[DFT-r2SCAN] ScOF (scandium oxyfluoride) [P21/m], temperature: 300: lattice contribution to the thermal conductivity at 300 K, maximized over direction (Boltzmann equation, r2SCAN functional) = 11.79 W m⁻¹ K⁻¹, average lattice thermal conductivity κL at 300 K without isotope scattering (Boltzmann transport equation, r2SCAN) = 11.08 W m⁻¹ K⁻¹, four-phonon contribution to the total scattering rate of heat-carrying phonons at 300 K (BTE, r2SCAN) = 5.0 %, mean free path above which phonons carry half of the heat at 300 K (Boltzmann transport, r²SCAN) = 23.6 nm, BTE-calculated LTC along the a axis at 300 K using r2SCAN = 10.20 W m⁻¹ K⁻¹, lattice thermal conductivity along the b axis at 300 K (BTE, r2SCAN) = 11.79 W m⁻¹ K⁻¹
[DFT-r2SCAN] TiAlScBeO6 [P212121]: rigidity modulus = 112 GPa, Young's modulus E = 285 GPa
[DFT-r2SCAN] WBe3N4 [P-43m]: magnetic moment per atom = 0.00 μB per atom
[DFT-r2SCAN] GeSeS [P21/c]: crystallographic density Dx = 3.34 g/cm³, decomposition energy (negative if stable) = 3 meV per atom [lab value: GeSeS (α): density = 4 g/cm³]
[DFT-PBEsol] ZrTiPt2 [P-1]: rigidity modulus = 54 GPa, Young's modulus E = 147 GPa
[DFT-r2SCAN] KNiF5 [P21/c]: cell volume per atom = 13.2 Å³/atom
[DFT-r2SCAN] Sc2S3 (scandium(III) sulfide) [C2/m], (20-1) face: surface energy σ = 0.43 J/m²
[DFT-r2SCAN] zircon-type yttrium orthovanadate, temperature: 300: lattice contribution to the thermal conductivity at 300 K, maximized over direction (Boltzmann equation, r2SCAN functional) = 10.97 W m⁻¹ K⁻¹, average lattice thermal conductivity κL at 300 K without isotope scattering (Boltzmann transport equation, r2SCAN) = 8.96 W m⁻¹ K⁻¹, four-phonon contribution to the total scattering rate of heat-carrying phonons at 300 K (BTE, r2SCAN) = 9.1 %, mean free path above which phonons carry half of the heat at 300 K (Boltzmann transport, r²SCAN) = 22.8 nm, BTE-calculated LTC along the a axis at 300 K using r2SCAN = 7.94 W m⁻¹ K⁻¹, lattice thermal conductivity along the b axis at 300 K (BTE, r2SCAN) = 7.94 W m⁻¹ K⁻¹ [lab value: thermal conductivity = 8.9 W/(m K) (in the basal plane, 295 K, quasi-one-dimensional flash method)]
[phonons at Γ and the response to a field (r²SCAN)] marcasite-type ruthenium diphosphide: static relative permittivity supplied to AMSET = 28.5, effective polar-mode energy Epo = 49 meV
[r²SCANh] ScP [F-43m]: calculated lowest direct bandgap = 2.48 eV, crystallographic density Dx = 2.43 g/cm³ [lab value: ScP (Fm-3m): band gap = 1.1 eV; ScP (NaCl type, Fm-3m): density = 3.365 g/cm³ (powder, x-ray density)]
[a learned potential, on a structure that the potential relaxed and DFT didn't] W5Pd2Al2Si8Bi2 [I4/mmm]: mean atomic volume of the structure optimised with a machine-learned potential and not with DFT = 15.39 Å³/atom, formation energy from a machine-learning potential on its own relaxed structure without DFT relaxation = -0.297 eV atom⁻¹, ML-potential decomposition energy (negative if stable, structure relaxed by the potential and not by DFT) = 95 meV per atom
[DFT-r2SCAN] YF3 (yttrium fluoride) [P-3c1]: BTE-calculated LTC along the a axis at 300 K using r2SCAN = 2.03 W m⁻¹ K⁻¹, lattice thermal conductivity along the b axis at 300 K (BTE, r2SCAN) = 2.03 W m⁻¹ K⁻¹, r2SCAN BTE lattice thermal conductivity along c at 300 K = 2.03 W m⁻¹ K⁻¹, mean free path above which phonons carry half of the heat at 300 K (Boltzmann transport, r²SCAN) = 6.3 nm, average lattice thermal conductivity κL at 300 K without isotope scattering (Boltzmann transport equation, r2SCAN) = 2.03 W m⁻¹ K⁻¹, four-phonon contribution to the total scattering rate of heat-carrying phonons at 300 K (BTE, r2SCAN) = 13.1 %